Simulation summary

formula, space group, case, theory, remark, highest-frequency Γ mode without LO–TO splitting [cm⁻¹], measured
AlB2-type CrB2, -, -, PBEsol, without LO-TO splitting, 949, -
orthorhombic CoTeI, #59, +2.4% uniaxial strain parallel to [100], rVV10, without LO-TO splitting, 225, -
tetragonal Co2B, #140, under 8 GPa, HSE06, without LO-TO splitting, 546, -
TiTaMnNi, F-43m, -1% biaxial strain in the (001) plane, PBEsol, without LO-TO splitting, 265, -
tetragonal HfSnSi2O8, #119, -, PET-OMat-S (machine-learned potential), without LO-TO splitting, 973, -
monoclinic Hg3NI3, #6, -, PBEsol, without LO-TO splitting, 495, -
orthorhombic BaPb2F6, #71, under 2.5 GPa, PBEsol, without LO-TO splitting, 325, -
cubic Ba3MgO, #221, (001)-plane biaxial strain: +2%, SevenNet-0 (machine-learned potential), without LO-TO splitting, 172, -
ZnGa2Se4, P-42m, -, AM05, without LO-TO splitting, 267, "ZnGa2Se4 (alloy, I-42m): highest zone-centre phonon = 265.3 cm⁻¹ (Raman)"
monoclinic CuBO2, #12, -, HSE12s, without LO-TO splitting, 1296, -
CsMgAgS2, Cmme, "+3% biaxial strain in the (010) plane, other dimensions held", HSE06, without LO-TO splitting, 364, -
cubic Cu3N, #221, (110)-plane biaxial strain: +2.4%, rev-vdW-DF2, without LO-TO splitting, 663, "Cu3N (cubic anti-ReO3, Pm-3m): highest zone-centre phonon = 629.1 cm⁻¹ (film, FTIR reflectivity and transmissivity)"
orthorhombic Ti6Nb2VZn3, #65, (001)-plane biaxial strain: -1.2%, PBEsol, without LO-TO splitting, 263, -
orthorhombic In6As5Sb, #25, -, r2SCAN, without LO-TO splitting, 224, -
hexagonal diamond Si, P63/mmc, +1% uniaxial strain along [0001], HSE12, without LO-TO splitting, 529, "unstrained Si (4-layer polytype, P63/mmc): highest zone-centre phonon = 516 cm⁻¹ (powder, Raman at room temperature)"
orthorhombic Hf2PdSi2, #71, under 4.5 GPa, HSE06, without LO-TO splitting, 478, -
tetragonal Rb2NaZnF6, #139, constrained to the K2NaZnF6 lattice, HSE06, without LO-TO splitting, 494, -
BaAu, R-3m, on the lattice of BaIr, HSE06, without LO-TO splitting, 128, -
monoclinic NaLiSrBr4, #8, under 1 GPa, r2SCAN, without LO-TO splitting, 296, -
SrPt2ZnIn, I-4m2, -, PBEsol, without LO-TO splitting, 171, -
TeO2, Fdd2, -, r2SCAN, without LO-TO splitting, 762, "TeO2 (P41212): highest zone-centre phonon = 786 cm⁻¹ (at 85 K, by Raman scattering, on a single crystal)"
Cs2VMnF6, Fm-3m, on the lattice of Rb2VMnF6, SevenNet-0 (machine-learned potential), without LO-TO splitting, 406, -
tetragonal CsCd4As3, #123, -, PET-OMAD-S (machine-learned potential), without LO-TO splitting, 178, -
Ta4W, R-3m, -, PBEsol, without LO-TO splitting, 175, -
trigonal FrAg3S2, #164, -, PBEsol, without LO-TO splitting, 362, -
rock-salt YN, Fm-3m, +2.4% shear strain between [001] and [110], HSE06, without LO-TO splitting, 206, -
Heusler MnPd2In, -, (001)-plane biaxial strain: -1.5%, PBEsol, without LO-TO splitting, 191, -
tetragonal YZrIr2Al, #119, +2.4% uniaxial strain parallel to [001], PET-OMat-S (machine-learned potential), without LO-TO splitting, 338, -
tetragonal Ba2LiAuO4, #123, -, CAM-B3LYP, without LO-TO splitting, 608, -
rhombohedral In3GaAs3Bi, #160, -, r2SCAN, without LO-TO splitting, 245, -
C54 TiGe2, #70, (100)-plane biaxial strain: -1%, LDA, without LO-TO splitting, 338, -
CaThF6, Fm-3m, -, HISS, without LO-TO splitting, 578, -